Simulation summary

| Crystal | Symmetry | Theory | Average volume per atom [Å^3/atom] | experimental value |
|---|---|---|---|---|
| MgCuAs | F-43m | DFT (r2SCAN) | 16.9 | MgCuAs (P4/nmm): volume 16.31 Å³/atom (diffraction) |
| CsRu2As2 | I4/mmm | DFT (r2SCAN) | 24.4 | - |
| Fr2K4Co2O5 | P42/mnm | r2SCAN+rVV10 | 20.6 | - |
| Li5PS | P4/mmm | DFT (r2SCAN) | 14.1 | - |
| Zr3RhO | Cmcm | DFT (r2SCAN) | 16.8 | - |
| Ca2NiGa3 | Cm | DFT (r2SCAN) | 19.9 | - |
| CrVW2O8 | C2/m | r2SCAN+U | 10.8 | - |
| BaGdCuO2(BO3) | P4bm | DFT (r2SCAN) | 12.4 | - |